Crystal & Space group & System & Theory & Remark & V/N [Å^3/atom] & lab value \\
\hline
Pb3Ge2Se5 & R-3m & - & GGA-PBEsol & - & 25.5 & - \\
CCaFKO3 & No. 187 & biaxial ε∥ = +1%, (0001) plane & GGA-PBE & - & 15.1 & unstrained CCaFKO3 (P-6m2): volume = 14.32 Å³/atom (293 K, diffraction) \\
Se & P3121 & at 4 GPa & GGA-PBEsol & - & 21.6 & Se (P21/c) at ambient pressure: volume = 28.47 Å³/atom (173 K, diffraction) \\
Pd3Sn & Pmmn & -0.8% biaxial strain in the (100) plane & PET-OMat-S (machine-learned potential) & - & 16.3 & unstrained Pd3Sn (Pm-3m): volume = 15.71 Å³/atom (diffraction) \\
Zn2GaIn3O8 & R-3m & - & GGA-PBEsol & - & 12.2 & - \\
Al12CrMoTi2 & No. 123 & uniaxial strain ε = +2.25% along [100] & MACE-MPA-0 (machine-learned potential) & - & 15.1 & - \\
Cd3Zr & No. 221 & - & GGA-PBEsol & - & 20.5 & Cd3Zr (P4/mmm): volume = 20.99 Å³/atom (diffraction) \\
C3Ge2Si4Sn & No. 156 & under 5 GPa & GGA-PBEsol & - & 14.7 & - \\
Al4PAs3 & Amm2 & - & GGA-PBE & - & 22.8 & - \\
cubic LaAlO3 & Pm-3m & +0.5% biaxial strain in the (001) plane & LAK & - & 11.1 & unstrained LaAlO3 (Pm-3m): volume = 11.11 Å³/atom (diffraction) \\
trigonal Te & P3121 & - & LAK & doubtful: it relaxed to a cell whose proportions differ from the given one's by over 8% & 42.1 & volume = 33.77 Å³/atom (diffraction) \\
AlIr2Ti & No. 123 & - & r²SCAN & - & 14.3 & - \\
In7P5As2 & R3m & +1.2% uniaxial strain along [0001] & GFN1-xTB (tight binding) & - & 27.1 & - \\
CuH & P63mc & - & GGA-PBEsol & - & 7.7 & volume = 8.36 Å³/atom (diffraction) \\
AgAsBr6Cs2 & No. 225 & - & GGA-PBE & - & 34.2 & - \\
HfO6Pb2Ti & No. 25 & biaxial ε∥ = -3%, (001) plane & optB88-vdW & - & 13.7 & - \\